Formula, Symmetry, Case, Method, Remark, Result, measured
CuAsSe, Pbcn, -, HSE, doubtful: it includes the strain energy of another functional's geometry, E_f -0.22 eV/atom, -
WPt5, P4/mmm, -, optB86b-vdW, doubtful: it includes the strain energy of another functional's geometry, E_f -0.14 eV/atom, -
Bi2InS4I, C2/m, (001) in-plane biaxial strain of +1.5%, r²SCAN, -, strain energy 2.978 meV/atom; average in-plane stress (tensile positive) 1.164 GPa, -
SrLa2SnO6, R-3, -, MACE-MPA-0 (machine-learned potential), -, "C44 36.70 GPa; ν_VRH 0.254; speed of sound (longitudinal, polycrystalline) 4.950 km/s; speed of sound (shear waves, polycrystal) 2.841 km/s; Debye temperature ΘD from the average sound velocity 370.6 K", -
ordered Mg0.5Zn0.5SnP2O8, C2/m, (001) in-plane biaxial strain of +3%, r2SCAN+rVV10, -, hole effective mass mh* harmonically averaged over directions 2.336 m_e, -
C8H6S2, P21/c, -, optB88-vdW, "doubtful: the k-points may have missed a band edge, or a crossing of bands", conduction-band effective mass 3.22 m_e, -
SiCl3At, Pmn21, cell parameters taken from SiBr3At, mTASK, -, conduction-band effective mass 3.12 m_e, -
FeMn2PtNi4, Pmmm, -, PBEsol+DMFT, not the ground state, largest paramagnetic-state d-shell local moment at long times 3.591 μ_B; largest instantaneous d-electron local moment 3.744 μ_B, -
La4SSe5, Immm, -, PET-OMAD-S (machine-learned potential), -, "Hill shear modulus 14.73 GPa; E_VRH 39.67 GPa; ν_VRH 0.347; speed of sound (longitudinal, polycrystalline) 3.445 km/s; speed of sound (shear waves, polycrystal) 1.668 km/s; Debye temperature ΘD from the average sound velocity 178.0 K", -
HfPt2Se5Te, Cm, -, HSE, -, calculated smallest valence-to-conduction band gap at the same k-point 1.091 eV, -
TaMn2In, P4/mmm, treated as non-magnetic, WC, doubtful: it includes the strain energy of another functional's geometry, ΔE vs. FM start 116.8 meV per Mn atom, -
ordered Mg0.6Cd0.2Hg0.2Se0.2Te0.8, Cm, -, DFT-LDA, -, calculated E_gap 0.95 eV, -
PuSi2, P6/mmm, -, HISS, not the ground state, calculated E_gap 0.00 eV, -
ScTi2In3, Cmmm, cell parameters taken from ScZr2In3, GGA-PBEsol, -, N(E) within ~0.2 eV of EF 1.116 states/eV per atom, -
SbTeO, I4/mmm, -, MACE-MPA-0 (machine-learned potential), doubtful: it relaxed to a cell whose proportions differ from the given one's by over 8%, E_f -0.66 eV/atom, -
Ti2RhCu3Al2, P3m1, -, PET-OMat-S (machine-learned potential), without LO-TO splitting, ω_max(Γ) 353 cm-1, -
Pb3ZnTe4, P-43m, -, HSE, -, calculated smallest valence-to-conduction band gap at the same k-point 1.335 eV, -
Cs3VO2S2, Imm2, -, r²SCAN, -, mean atomic volume 31.9 A^3/atom, -
Ca2Rh3Zn, R-3m, -, r²SCAN, -, mean atomic volume 17.7 A^3/atom, -
Lu4Sc2CoO12, P1, -, r2SCAN+rVV10, -, magnetization M 0.16 μ_B/atom, -
CSe, Pnma, at p = 1 GPa, MS-PBEl, -, hole effective mass mh* harmonically averaged over directions 2.432 m_e, -
Ta2FeIr2CoAl2, P-4m2, -, HSE, -, magnetization M 0.62 μ_B/atom, -
LaRu2SiP, I4mm, -, PET-OMat-S (machine-learned potential), -, mean atomic volume 17.5 A^3/atom, -
C28H22O2S4, P21/c, at p = 2 GPa, r2SCAN+D3(BJ), -, mean atomic volume 9.4 A^3/atom, "C28H22O2S4 (P21/c) at ambient pressure: volume = 10.96 Å³/atom (173 K, diffraction)"